Calculated properties

* SnIn2MgO6 in P-3m1, no. 164: LDA (remark: doubtful: it relaxed to a cell whose proportions differ from the given one's by over 8%) ΔEf -2.04 eV/atom
* Hg4Ca2Ba in Immm, no. 71: HSE06 ΔEf -0.53 eV/atom
* BeHgZn2Se4 in R3m, +3% uniaxial strain along [0001], other dimensions held: PET-OMat-S+D3(BJ) (machine-learned potential) energy difference ΔE with respect to the unstrained lattice 7.733 meV per atom, uniaxial stress (+ tensile, − compressive) 3.568 GPa
* MnAl12 in Im-3, +1.5% biaxial strain in the (001) plane: MACE-MPA-0 (machine-learned potential) energy difference ΔE with respect to the unstrained lattice 2.767 meV per atom, average in-plane normal stress (+ tensile, − compressive) 1.838 GPa
* Zr2NiSi2 in Immm: MS1 (remark: doubtful: it includes the strain energy of another functional's geometry) ΔEf -0.84 eV/atom
* Li3NbO8 in I-42m: LDA calculated Eg 2.51 eV
* rubidium chloride (RbCl) in Fm-3m, no. 225, cell parameters taken from KCl: r2SCAN calculated minimum direct band gap 6.078 eV; vs expt.: unstrained RbCl (NaCl type, Fm-3m): band gap 8.2 eV
* NiAgI4 in C2, no. 5: PBEsol volume 33.6 Å^3/atom
* PdCo2Fe4Mn in I4/mmm, no. 139: r2SCAN ΔEf -0.03 eV/atom
* In6Zr in Fm-3m, no. 225: HSE06 volume 25.0 Å^3/atom
* Ge3SeTe2 in Pmmn, no. 59, +2.4% [100] uniaxial strain, lateral dimensions fixed: r2SCAN energy difference ΔE with respect to the unstrained lattice 4.028 meV per atom, uniaxial stress (+ tensile, − compressive) 2.200 GPa
* Pb2La5O12 in C2/m, no. 12: HSE06 volume 16.3 Å^3/atom
* manganese distannide (MnSn2) in I4/mcm, no. 140, +2.4% uniaxial strain parallel to [001]: WC DOS within ~0.2 eV of EF 0.568 states/eV per atom, spin polarisation of the electronic states near the Fermi level -32.63 %, maximum local spin moment 2.181 Bohr magnetons, MAE per atom (> 0 for easy axis) -0.136 meV per atom, uniaxial magnetocrystalline anisotropy constant Ku (positive for easy axis) -1.142 MJ/m³, orbital contribution to the magnetic moment of the most magnetic element 0.047 Bohr magnetons; vs expt.: unstrained MnSn2 (I4/mcm): ordered moment 2.33 μB (for Mn, neutron diffraction)
* Zn3Ta2Hf in P4/mmm, no. 123: HSEsol (remark: without LO-TO splitting) highest optical phonon frequency at Γ 223 cm-1
* MgSnSSe, two-dimensional (2D) nanosheet: vdW-DF-cx directional harmonic mean hole mass ⟨1/mh*⟩⁻¹ 1.551 m0
* GaSrBO4 in Pnma, no. 62: HSE06 calculated Eg 5.41 eV
* CsAgF3 in I4/mcm: SevenNet-0 (machine-learned potential) volume 19.0 Å^3/atom; vs expt.: volume 17.94 Å³/atom (diffraction)
* Bi6Y5La in C2/m, no. 12: PET-MAD-S 1.6 (machine-learned potential) (remark: without LO-TO splitting) highest optical phonon frequency at Γ 141 cm-1
* RuSrTeO6 in P312, no. 149: HSE06 unit cell dimension a 5.219 angstrom, length of lattice vector c 5.381 angstrom, calculated density 5.394 g cm⁻³, nearest-neighbor distance averaged over all atoms 2.005 angstrom, shortest O–neighbor distance in the first coordination shell 1.929 angstrom, maximum first-shell bond length around oxygen 1.985 angstrom
* chalcopyrite zinc germanium arsenide, under 0.5 GPa pressure: r2SCAN0 calculated minimum direct band gap 1.820 eV; vs expt.: ZnGeAs2 (chalcopyrite, I-42d) at ambient pressure: band gap 1.15 eV (300 K)
* Co3Hf2Ge in P63/mmc, no. 194: PBEsol lowest optical phonon frequency at Γ (imaginary shown as negative) 55.30 cm-1
* Au8Ni in I4/mmm, no. 139: EAM (force field) volume 16.4 Å^3/atom
* CCl3F3Si in C2/m, no. 12, under 6 GPa pressure: rVV10 (remark: without LO-TO splitting) highest optical phonon frequency at Γ 1168 cm-1
* Rh3Fe in P63/mmc, no. 194: TM (remark: not the ground state) net spin moment 0.90 Bohr magnetons per atom
* GaCo5C2 in Immm, no. 71, biaxial ε∥ = +1%, (001) plane: PBEsol unit cell dimension a 2.848 angstrom, b-axis lattice constant 5.001 angstrom, length of lattice vector c 10.57 angstrom, calculated density 8.571 g cm⁻³, nearest-neighbor distance averaged over all atoms 2.016 angstrom, shortest C–neighbor distance in the first coordination shell 1.919 angstrom
* Rh3Pu in Pm-3m, no. 221, biaxial ε∥ = +3%, (110) plane: r2SCAN calculated density 14.19 g cm⁻³, nearest-neighbor distance averaged over all atoms 2.736 angstrom, shortest Pu–neighbor distance in the first coordination shell 2.736 angstrom, maximum first-shell bond length around plutonium 2.891 angstrom, out-of-plane strain ε⊥ for the (110) orientation -2.508 %
* ZrHfSe2Te2 in P-3m1, no. 164, biaxial ε∥ = -0.5%, (0001) plane: r2SCAN+D3(BJ) unit cell dimension a 3.852 angstrom, length of lattice vector c 26.04 angstrom, calculated density 6.776 g cm⁻³, nearest-neighbor distance averaged over all atoms 2.743 angstrom, shortest Te–neighbor distance in the first coordination shell 2.878 angstrom, maximum first-shell bond length around tellurium 2.907 angstrom
* Sn2ScLiO6 in R3, no. 146: vdW-DF ΔEf -2.25 eV/atom
* CuP2WSe6 in C2, no. 5: rev-vdW-DF2 (remark: doubtful: a missing or small moment may come from starting with too little spin, or none) volume 22.2 Å^3/atom
* V2NbGe2Si4 in Fmm2, no. 42: PBEsol ΔEf -0.41 eV/atom
* Al4Li3La2Mg in P-4m2, no. 115: PBEsol (remark: without LO-TO splitting) highest optical phonon frequency at Γ 441 cm-1
* AgMg2Br5 in Cmcm, no. 63: r2SCAN+D3(BJ) calculated minimum direct band gap 3.120 eV